Calculated properties

Task: estimate the HSE06 result for RaN₆ (C2/m).
Answer: calculated minimum vertical gap between the valence and conduction bands 4.64 eV

Q: What does HSE06 give for cubic WCaBa₂O₆?
A: The calculated minimum vertical gap between the valence and conduction bands is 4.37 eV and the density is 6.67 g/cc.
Experiment gives WCaBa2O6 (I4/m) a band gap of 3.6 eV (powder, diffuse reflectance).

Q: What does r2SCAN give for VGaO₄ (C2/m)?
A: The calculated minimum vertical gap between the valence and conduction bands is 2.68 eV.

Task: estimate the HSE06 result for Au₂LuAgF₆ (P1̄).
Answer: calculated minimum vertical gap between the valence and conduction bands 2.51 eV

Q: What does HSE06 give for SrNa₄SeI₄ (I4̄)?
A: The calculated minimum vertical gap between the valence and conduction bands is 4.14 eV.

Q: What does HSE06 give for BaAg2Te2 (Pnma)?
A: The calculated minimum vertical gap between the valence and conduction bands is 1.48 eV.

Q: What does r2SCAN+U+rVV10 give for RuMnAgBr₆ (P312)?
A: The calculated minimum vertical gap between the valence and conduction bands is 0.34 eV.

Q: What does HSE06 give for IrSrNaH₆ (F4̄3m)?
A: The calculated minimum vertical gap between the valence and conduction bands is 4.75 eV.

Q: What does PBE give for Hf₂CuNaSe₅ (Cmcm)?
A: The calculated minimum vertical gap between the valence and conduction bands is 0.52 eV.

Q: What does HSE06 give for Ba2MgF6 (Fm-3m)?
A: The calculated minimum vertical gap between the valence and conduction bands is 8.69 eV, the density is 5.07 g/cc and the signed distance to the hull of all other phases (positive above) is 89 meV per atom.

Q: What does HSE06 give for AcSbTe (Pnma)?
A: The calculated minimum vertical gap between the valence and conduction bands is 0.99 eV.

Task: estimate the r2SCAN+U result for Mn₁₁Co₄O₂₄ (Cm).
Answer: calculated minimum vertical gap between the valence and conduction bands 0.60 eV

Task: estimate the PBE0 result for BeHfO3 (R-3c).
Answer: calculated minimum vertical gap between the valence and conduction bands 7.54 eV, density 7.48 g/cc and signed distance to the hull of all other phases (positive above) 123 meV per atom

Q: What does HSE06 give for Tl2AlF5 (P4/mmm)?
A: The calculated minimum vertical gap between the valence and conduction bands is 5.05 eV.

Q: What does HSE06 give for CsNbF3 (Pm-3m)?
A: The calculated minimum vertical gap between the valence and conduction bands is 2.91 eV.

Q: What does HSE06 give for wurtzite InSb (P6₃mc)?
A: The calculated minimum vertical gap between the valence and conduction bands is 0.37 eV.
Measurements on InSb (cubic, F-43m) find a band gap of 0.18 eV (300 K).

Task: estimate the HSE06 result for Ag₃PO₄ (Ccc2).
Answer: calculated minimum vertical gap between the valence and conduction bands 1.98 eV

Task: estimate the r2SCAN result for Al₃CoO₆ (R3).
Answer: calculated minimum vertical gap between the valence and conduction bands 2.47 eV

Q: What does PBE0 give for BeSiO₃ (Aem2)?
A: The calculated minimum vertical gap between the valence and conduction bands is 8.50 eV and the density is 2.67 g/cc.

Q: What does HSE06 give for Li8O(BO3)2 (C2/c)?
A: The calculated minimum vertical gap between the valence and conduction bands is 6.25 eV.

Task: estimate the r2SCAN+U result for ZnNi2F9 (P1).
Answer: calculated minimum vertical gap between the valence and conduction bands 0.70 eV

Q: What does HSE06 give for Bi₂SiO₅ (P1̄)?
A: The calculated minimum vertical gap between the valence and conduction bands is 4.24 eV.

Q: What does r2SCAN+U give for MnKRb₂F₆ (I4/m)?
A: The calculated minimum vertical gap between the valence and conduction bands is 1.89 eV.

Task: estimate the HSE06 result for BeNa₂F₄ (P3̄m1).
Answer: calculated minimum vertical gap between the valence and conduction bands 8.82 eV

Task: estimate the HSE06 result for AgNaRb₂Br₆ (I4/m).
Answer: calculated minimum vertical gap between the valence and conduction bands 1.04 eV

Task: estimate the HSE06 result for HgI₂ (Cmc2₁).
Answer: calculated minimum vertical gap between the valence and conduction bands 2.83 eV
As measured, HgI2 (tetragonal, P42/nmc) has a band gap of 2.13 eV (300 K, direct).

Task: estimate the HSE06 result for La2ZnZrO6 (P21/c).
Answer: calculated minimum vertical gap between the valence and conduction bands 5.55 eV

Task: estimate the r2SCAN+rVV10 result for Co₂CO₃Br₂ (C2).
Answer: calculated minimum vertical gap between the valence and conduction bands 1.74 eV

Task: estimate the HSE06 result for Sc₂BaOF₆ (Cmmm).
Answer: calculated minimum vertical gap between the valence and conduction bands 6.42 eV

Q: What does HSE06 give for TlBa2O3Br (P4/nmm)?
A: The calculated minimum vertical gap between the valence and conduction bands is 2.18 eV.

Q: What does HSE06 give for Rb2CaBr4 (I4/mmm)?
A: The calculated minimum vertical gap between the valence and conduction bands is 5.49 eV.

Q: What does r2SCAN+U+rVV10 give for FeF₂ (C2/m)?
A: The calculated minimum vertical gap between the valence and conduction bands is 2.72 eV.